With HSE06, we obtain for Ge2 Ni2 Se1 Te1 (P2_1) a calculated energy gap of 0.00 eV. Calculations on Mg2 S4 Se1 Zn3 (I-4m2) with PBEsol (remark: doubtful) yield a hole conductivity effective mass (directional harmonic mean) of 0.464 mₑ. With r²SCAN, we obtain for Fe2 Mn3 Ni1 Pt2 (Pmm2) (-1.5% biaxial strain parallel to (001)) a calculated energy gap of 0.00 eV. With rev-vdW-DF2, we obtain for Br1 F1 O2 (Cc) (under 3 GPa pressure) an atomic volume of 14.0 Å³ per atom. Calculations on PbGeTeO6 (P-6c2) with r²SCAN yield a volumetric mass density of 6.762 g cm⁻³, a mean nearest-neighbor separation of 1.983 angstrom, an a-axis lattice constant of 5.096 angstrom, a c of 10.99 angstrom and an average of the 6 shortest interatomic distances from the Pb site of 2.565 angstrom. Calculations on Au1 Li1 Mn1 (I4mm) (up-up-down spin configuration) with r²SCAN yield a magnetization M of 0.45 μ_B/atom. Calculations on Cu2 La3 Sn4 (C2/m) with optB88-vdW yield a ΔEf of -0.58 eV per atom. With r2SCAN+D3(BJ), we obtain for carbon dioxide-III (+1.5% biaxial strain parallel to (010)) a strain energy Es of 0.349 meV atom⁻¹ and a mean in-plane stress σ∥ (positive = tensile) of 0.260 GPa. Calculations on Co1 Fe1 In1 (P3m1) with WC yield a DOS near EF (about ±0.2 eV) of 0.922 states/eV per atom, a spin polarization near EF of -45.97 % and a max. atomic spin moment ms of 2.657 Bohr magnetons. Calculations on N2 Ra1 (C2/c) (-1.5% biaxial strain parallel to (010)) with r²SCAN yield a DOS near EF (about ±0.2 eV) of 0.578 states/eV per atom, a strain energy Es of 2.559 meV atom⁻¹ and a mean in-plane stress σ∥ (positive = tensile) of -1.186 GPa. Calculations on Ba2 Bi2 Zn1 (Cmc2_1) with HSE06 yield a calculated Eg^dir of 0.289 eV. With HSE06+D3, we obtain for carbon bisulfide (CS2) (P4_2/mnm) (+0.75% biaxial strain parallel to (001)) (remark: doubtful) a hole conductivity effective mass (directional harmonic mean) of 1.164 mₑ. With mBEEF, we obtain for rubidium niobate (RbNbO3) (R3m) an atomic volume of 14.3 Å³ per atom. Experiment gives RbNbO3 (P-1) a volume of 17.27 Å³/atom (diffraction). With PBEsol, we obtain for BeHgZn2Se4 (R3m) a me* of 0.06 mₑ. Calculations on Pb2FeTaO6 (Pmm2) (+2% uniaxial strain along [001]) with HSE06 (remark: not the ground state) yield a magnetization M of 0.50 μ_B/atom. Calculations on C2 Hf3 Mo2 N3 (R3m) (lattice fixed to that of Hf3Cr2C2N3) with HSE06 yield a DOS near EF (about ±0.2 eV) of 0.344 states/eV per atom.